First-principles data

Calculations on HgPb$_{4}$Se$_{3}$Te$_{2}$ (space group #160) with r²SCAN yield a formation energy of -0.47 eV per atom.

Calculations on AuTa$_{5}$ (space group #65) with HSE yield a formation energy of -0.02 eV per atom.

With SevenNet-l3i5 (machine-learned potential), we obtain for Sn3CdSSe3 (space group R3m) an elastic constant C44 of 9.29 GPa, a Poisson's ratio (Hill average) of 0.345, a longitudinal speed of sound in a polycrystal of 2.642 km/s, a transverse speed of sound in a polycrystal of 1.286 km/s and an elastic Debye temperature of 144.4 K.

With r²SCAN, we obtain for L12 AgPd$_{3}$ (-1.5% isotropic strain within the (001) plane) (remark: without LO-TO splitting) a highest zone-center phonon frequency of 216 cm⁻¹.

Calculations on AlIn$_{6}$AsSb$_{6}$ (space group #44) with GGA-PBEsol yield a transverse speed of sound in a polycrystal of 2.007 km/s and an elastic Debye temperature of 208.3 K.

Calculations on TaLaPO (space group #129) with MACE-MPA-0 (machine-learned potential) yield a formation energy of -1.97 eV per atom.

With PET-OMat-S+D3(BJ) (machine-learned potential), we obtain for skippenite (Bi$_{2}$Se$_{2}$Te) (space group #166) (remark: without LO-TO splitting) a highest zone-center phonon frequency of 164 cm⁻¹. In the lab, it shows a highest zone-centre phonon of 159 cm⁻¹ (rhombohedral tetradymite-type, 300 K, polarised micro-Raman).

With BEEF-vdW, we obtain for Al$_{4}$TaTi$_{3}$ (space group #12) a formation energy of -0.38 eV per atom.

Calculations on ZnPd$_{6}$Ta (space group #123) with MACE-MPA-0 (machine-learned potential) yield a formation energy of -0.47 eV per atom.

Calculations on AsO$_{2}$ (space group #229) with rVV10 yield a lowest optical phonon at the zone centre (negative if imaginary) of 85.47 cm⁻¹.

With r2SCAN+D3(BJ)-ATM, we obtain for ZnHg$_{2}$MgSe$_{4}$ (space group #160) a volume of 26.6 Å³ per atom.

Calculations on Sn$_{2}$GeSi$_{2}$ (space group #166) (+0.8% isotropic strain within the (0001) plane) with r2SCAN+SOC yield a volume of 26.5 Å³ per atom.

Calculations on Sn$_{4}$PbMgSe$_{6}$ (space group #10) (applied [001]–[010] shear of +1.2%) with r²SCAN (remark: without LO-TO splitting) yield a highest zone-center phonon frequency of 197 cm⁻¹.

With DFT-LDA, we obtain for Ga$_{3}$B$_{2}$P$_{5}$ (space group #44) a volume of 16.0 Å³ per atom.

With HSE06+BSE, we obtain for LaHfNbO6 (space group P-31c) (remark: doubtful) a binding energy of the lowest direct exciton of 1.115 eV, an energy of the lowest bright exciton of 4.437 eV and a refractive index at 589 nm with excitons of 2.110.

Calculations on YLaSiSe (space group #160) (same cell size and shape as LaYGeSe) with HISS yield a density of states within about 0.2 eV of the Fermi level of 0.112 states/eV per atom.